1. wolframite-type GaTaO4 [P2/c]: LAK average volume per atom 11 Å³/atom
2. orthorhombic Nb11Ta [Immm], (010) plane strained biaxially by +1%: MACE-MPA-0 (machine-learned potential) average volume per atom 18 Å³/atom
3. tetragonal NiPt5Fe4 [P4/mmm], pressurized to 1.5 GPa: BEEF-vdW average volume per atom 14 Å³/atom
4. rhombohedral WSi4C5 [R3m]: GFN1-xTB (tight binding) average volume per atom 12 Å³/atom
5. orthorhombic Sn3Pd2Ni6Sb [Pmm2], +1% strain applied along the [001] axis: r²SCAN average volume per atom 16 Å³/atom
6. D022 Pt3V [I4/mmm], (100) plane strained biaxially by -1.5%: PBEsol average volume per atom 14 Å³/atom [expt.: unstrained Pt3V (I4/mmm): volume 14.58 Å³/atom (diffraction)]
7. YScRh2Te2 [P-4m2]: PET-OMat-S (machine-learned potential) average volume per atom 22 Å³/atom
8. tetragonal PbCsBr3, (001) plane strained biaxially by +2.4%: PBEsol average volume per atom 41 Å³/atom [expt.: unstrained PbCsBr3 (Pnma): volume 39.83 Å³/atom (diffraction)]